First-principles data

Crystal & Symmetry & Case & Theory & Remark & Result & measured \\
\hline
Sc5As4S & Immm & - & r²SCAN & - & calculated density 4.63 g cm⁻³; energy relative to the most stable decomposition products 3 meV per atom; cohesive energy E_c 5.17 eV atom⁻¹; DOS(E_F) 0.20 per eV per atom & - \\
Li2MgSiO4 & I-4 & - & r²SCAN & - & rigidity modulus 51 GPa; Young's modulus (Y) 130 GPa & - \\
beta-MgH2 & Pa-3 & - & HSEsol & - & magnetic moment 0.00 Bohr magnetons per atom & - \\
NaCuTe & P4/nmm & - & HSE06 & - & theoretical E_g^dir 1.64 eV; theoretical band gap including spin-orbit coupling 1.41 eV; calculated density 5.16 g cm⁻³; energy relative to the most stable decomposition products 8 meV per atom & - \\
TiTaReOs (10-10) & R-3m & - & r²SCAN & - & E_surf 3.54 J/m² & - \\
BeZrN2 & I-42d & - & r²SCAN & - & mean atomic volume 10.1 A^3/atom & - \\
InSbO3 & Pnma & - & r²SCANh & - & ion-clamped dielectric constant 5.10; frequency of the lowest Γ-point optical mode 84 cm⁻¹; highest phonon frequency at Γ with the non-analytical term correction 674 cm⁻¹ & - \\
TlHg2Cl5 (20-1) & P2_1/m & - & r²SCAN+rVV10 & perhaps lowered by a distortion & E_surf 0.25 J/m² & - \\
alpha-cristobalite GeO2 & P4_12_12 & - & r²SCAN & - & theoretical energy band gap 4.20 eV & GeO2 (rutile, P42/mnm): band gap = 4.6 eV (single crystal, spectroscopic ellipsometry) \\
TiNbTe4 & P2/m & (001) surface & r²SCAN+D4 & - & E_surf 0.16 J/m² & - \\
FeNiAs6 & Pn-3 & - & r²SCAN & - & rigidity modulus 90 GPa; Young's modulus (Y) 216 GPa & - \\
Ga6ON5 & R3m & - & r²SCAN & - & mean atomic volume 11.5 A^3/atom & - \\
Hf2O (011) & Pnnm & - & r²SCAN & - & work function Φ 3.72 eV & - \\
TlGaAl2S5 & Pna2_1 & - & r²SCAN & - & formation energy per atom -1.05 eV atom⁻¹ & - \\
Fe9Sn (100) & P4/m & - & r²SCAN & - & E_surf 1.84 J/m² & - \\
Sc2HfAu3 & P2_1/m & - & r²SCAN & - & formation energy per atom -0.76 eV atom⁻¹ & - \\
MnIr4Ga6Ge2 & I4_122 & - & r²SCAN & - & maximum local moment m_max 3.02 μB; magnetization 0.00 T; absolute DOS spin polarization at E_F 0.00 %; min(E_non-FM) − E_FM -22 meV per magnetic atom & - \\
K6SrI8 & Fm-3m & - & a fit to the RPA's screening (on r²SCAN's bands) & - & range-separation parameter 1.12 Å⁻¹ & - \\
Hf2CN & R-3m & - & r²SCAN, from the optical spectrum & - & ħω_p (Drude) 6.94 eV & - \\
NbW2C3 & P-6m2 & - & PBEsol & - & rigidity modulus 211 GPa; Young's modulus (Y) 533 GPa & - \\
Ru4GaGe3 & Im-3m & - & r²SCAN+rVV10, with independent particles & - & extinction coefficient k of the film at 193 nm 1.85; n_film(193 nm) 2.72; film thickness required to reach an optical density of 3 at 193 nm 55 nm & - \\
La8Ge10Si8O13 & P-3m1 & - & Meep, on r²SCAN with the gap of HSE06 & - & wire-grid PER at 365 nm 23.7 dB; transmission of the wire grid at 365 nm 67 % & - \\
BaSbF & P21/m & - & r²SCAN & - & mean atomic volume 29.3 A^3/atom & - \\
CsGaSBr2 & P-1 & - & HSE06 & - & magnetic moment 0.00 Bohr magnetons per atom & - \\